Computed values

Within PBEsol, ordered W₀.₇₅Mo₀.₂₅ in Pm3̄n, No. 223 (remark: without LO-TO splitting) is found to have a maximum zone-center phonon frequency (no LO-TO splitting) of 256 cm⁻¹. Within r2SCAN, CsKPdH2 in R3m is found to have an effective mass of electrons of 0.78 m_e. Within optB88-vdW, PbMgSSe in C2/m, No. 12 is found to have an E_f of -1.13 eV atom⁻¹. Within SevenNet-0 (machine-learned potential), CsTlO2 in R-3m is found to have a lowest q = 0 optical phonon frequency ν_opt (minus sign if imaginary) of 49.47 cm⁻¹. NbW₃C₂N₂ in Pmm2, No. 25 was studied in r2SCAN, where its electron-phonon coupling constant λ equals 0.467 and its electron mean free path (EMFP) at 300 K equals 7.412 nm. FeMn3B2 in Fmm2 (+2% biaxial strain in the (001) plane) was studied in PET-OMat-S (machine-learned potential), where its strain energy equals 7.825 meV/atom and its avg. in-plane stress (+ = tension) equals 6.998 GPa. Within MN15-L, 1T-VSe2 in P-3m1 (+1.6% biaxial strain in the (0001) plane) is found to have a DOS within ~0.2 eV of EF of 0.475 states/eV per atom, a ⟨vF⟩ of 1.866 10⁵ m/s, a degree of spin polarisation around EF of 86.53 % and a largest local spin magnetic moment μ_spin of 1.666 μB. Within HSE12s, AlPd₃ in P4/mbm, No. 127 is found to have a DOS within ~0.4 eV of EF of 0.303 states/eV per atom. Within OFR2, TiGe in P4/mmm, No. 123 is found to have a DOS within ~0.2 eV of EF of 0.541 states/eV per atom and a ⟨vF⟩ of 3.924 10⁵ m/s. Experiment gives unstrained CuMoO4 (P-1) a volume of 11.13 Å³/atom (diffraction). copper(II) molybdate-III (ε_biax = -3% in the (010) plane) was studied in HSE12 (remark: not the ground state), where its volume equals 10.9 Å³ per atom. Within HSEsol, Zn₆PtCu₃Mg₂ in Imm2, No. 44 is found to have a calculated E_gap of 0.00 eV. Zn₃Cd₃Se₂Te₄ in Cm, No. 8 was studied in r²SCAN+D3(BJ), where its E_f equals -0.57 eV atom⁻¹. Within SOGGA, PtNiBr₆ in R3̄, No. 148 (remark: not the ground state) is found to have a total magnetic moment per atom of 0.25 μB/atom. Within PET-OMat-S (machine-learned potential), GaAl3N3As in Pm (+1.6% uniaxial strain along [100]) (remark: without LO-TO splitting) is found to have a maximum zone-center phonon frequency (no LO-TO splitting) of 700 cm⁻¹. Within PBEsol, ScIrGa2 in Cmcm is found to have a DOS within ~0.2 eV of EF of 0.595 states/eV per atom. Within r²SCAN+D3(BJ)+SOC, AlZnRbBr₆ in P312, No. 149 is found to have a calculated E_gap of 4.09 eV. Within optB88-vdW, Mg3AuN in Pm-3m is found to have a bulk modulus B of 90 GPa. Within HSE12, PtAu5 in C2/m (at 12 GPa) is found to have a DOS within ~0.2 eV of EF of 0.233 states/eV per atom. Within r2SCAN, YAlN2 in P3m1 is found to have an effective mass of electrons of 0.26 m_e. Within vdW-DF3-opt1, AgNa₂F₃ in Immm, No. 71 is found to have an E_f of -2.23 eV atom⁻¹. In₂AuPd in P4/mmm, No. 123 (at 10 GPa) was studied in HSE06, where its volume equals 17.3 Å³ per atom. When AgAlSe2 (I-42d) is measured, the volume is 23.83 Å³/atom (diffraction). silver aluminum diselenide in P3m1, No. 156 was studied in r²SCAN+D3(BJ), where its volume equals 21.0 Å³ per atom. Within AM05, Zr4GaSnC2 in P-6m2 is found to have a DOS within ~0.2 eV of EF of 0.294 states/eV per atom. Within EAM (force field), Au₃NiMg₂ in R3̄m, No. 166 is found to have a volume of 17.7 Å³ per atom. Within SCAN+rVV10, CaN6 in P21/m is found to have a volume of 12.7 Å³ per atom. RuIrGa2 in Fm-3m was studied in PBEsol (remark: doubtful), where its ⟨vF⟩ equals 7.065 10⁵ m/s. Within sX-LDA, Ba2ErBiO6 in Fm-3m (on the lattice of Ba2ErSbO6) (remark: doubtful: the run may have ended in a false, metastable or unconverged electronic or spin state) is found to have a total magnetic moment per atom of 0.30 μB/atom. BiMg₄PN₆ in Cm, No. 8 was studied in PBEsol, where its G_VRH equals 61.96 GPa, its Hill-averaged Young's modulus equals 159.8 GPa, its Poisson's ratio from the Hill-averaged bulk and shear moduli equals 0.289, its longitudinal sound speed in the polycrystalline material equals 6.736 km s⁻¹ and its isotropic aggregate VS equals 3.667 km s⁻¹. Within PET-MAD-S 1.6+D3(BJ) (machine-learned potential), TlHSe in P1̄, No. 2 is found to have a bulk modulus B of 11 GPa. Co₄WTa in Cmmm, No. 65 was studied in AM05+SOC, where its DOS within ~0.2 eV of EF equals 1.585 states/eV per atom, its largest local spin magnetic moment μ_spin equals 0.631 μB and its maximum absolute site-resolved orbital moment m_orb equals 0.067 μB. Experiment gives unstrained GaSe (P63/mmc) a volume of 24.24 Å³/atom (diffraction). 3R-gallium(II) selenide (-1% [11̄00] uniaxial strain) was studied in SevenNet-l3i5+D3(BJ) (machine-learned potential), where its volume equals 24.4 Å³ per atom. Experiment gives NiNb (amorphous) a resistivity of 195 μΩ cm (metallic glass). Within PBEsol, NiNb in P4/mmm, No. 123 is found to have a lowest q = 0 optical phonon frequency ν_opt (minus sign if imaginary) of 186.8 cm⁻¹, an ab-plane electron-phonon resistivity at 300 K of 15.02 uOhm cm, a ρc (phonon-limited, 300 K) of 13.15 uOhm cm, an electron-phonon coupling constant λ of 0.582 and an electron mean free path (EMFP) at 300 K of 4.654 nm.